Simulation summary

Compound  Space group  System  Functional  Result  measured
Li2B4O7  I41cd  -  r2SCAN+rVV10  a-axis length 9.399 angstrom; lattice constant c 10.250 angstrom  a = 9.479 Å
rubidium silver vanadium sulfide (Rb2AgVS4)  Fddd  using the r2SCAN-rVV10 relaxed structure  G₀W₀@r2SCAN  computed bandgap energy 2.80 eV  -
Pb3(B3O7)(NO3)  Pnma  -  HSE  E_f -1.64 eV atom⁻¹  -
Na2IrO3  C2/m  -  optB88-vdW  local spin moment on Ir 0.46 Bohr magnetons  ordered moment 0.22 μB (for Ir, zigzag order, neutron diffraction)
inverse spinel Fe2TiO4  Imma  -  GGA-PBEsol  a-axis length 5.757 angstrom; lattice parameter b 5.967 angstrom; lattice constant c 8.416 angstrom  -
bismuthinite (Bi2S3)  -  -  vdW-DF-cx  bulk modulus K 41 GPa  bulk modulus 38.9 GPa (powder, pressure-volume equation of state)
UB2  P6/mmm  -  BLYP  local spin moment on U 0.00 Bohr magnetons  -
vulcanite CuTe  Pmmn  -  GGA-PBE  volume per atom 25.5 Å^3/atom  volume 21.37 Å³/atom (diffraction)